First-principles data

With PET-MAD-S 1.6+D3(BJ) (machine-learned potential), we obtain for BiLiBr<sub>4</sub> (R-3m) (remark: without LO-TO splitting) a highest zone-center phonon frequency of 228 cm-1.
With MACE-MPA-0 (machine-learned potential), we obtain for indium nitride ((0001) biaxial strain, ε = +1%) (remark: without LO-TO splitting) a highest zone-center phonon frequency of 540 cm-1. When InN (F-43m) is measured, the highest zone-centre phonon is 457 cm⁻¹ (film, Raman scattering).
Calculations on MoTiN<sub>2</sub> (P-6m2) with r2SCAN (remark: without LO-TO splitting) yield a highest zone-center phonon frequency of 597 cm-1.
Calculations on MoSi2-type Hf2Cu (I4/mmm) (+1.6% biaxial strain in the (001) plane) with SevenNet-l3i5 (machine-learned potential) (remark: without LO-TO splitting) yield a highest zone-center phonon frequency of 148 cm-1.
Calculations on Hg<sub>2</sub>K<sub>2</sub>PSb (P-6m2) with MACE-MPA-0+D3(BJ) (machine-learned potential) (remark: without LO-TO splitting) yield a highest zone-center phonon frequency of 179 cm-1.
With PET-MAD-S 1.6 (machine-learned potential), we obtain for SrBaLi<sub>2</sub>H<sub>6</sub> (P4/mmm) (remark: without LO-TO splitting) a highest zone-center phonon frequency of 1174 cm-1.
Calculations on AlGa<sub>2</sub>NAs<sub>2</sub> (I-4m2) with PET-MAD-S 1.6 (machine-learned potential) (remark: without LO-TO splitting) yield a highest zone-center phonon frequency of 489 cm-1.
Calculations on Ti<sub>2</sub>CO<sub>2</sub> (I-4m2) (ε_[100] = +1%, uniaxial) with PBEsol (remark: without LO-TO splitting) yield a highest zone-center phonon frequency of 721 cm-1.